Computed values

In experiments on Cd3(PO4)2 (Cmce), the volume is 12.59 Å³/atom (diffraction). Within r2SCAN+rVV10, Cd₃(PO₄)₂ in P2₁/c is found to have a volume per atom of 12.8 Å^3/atom.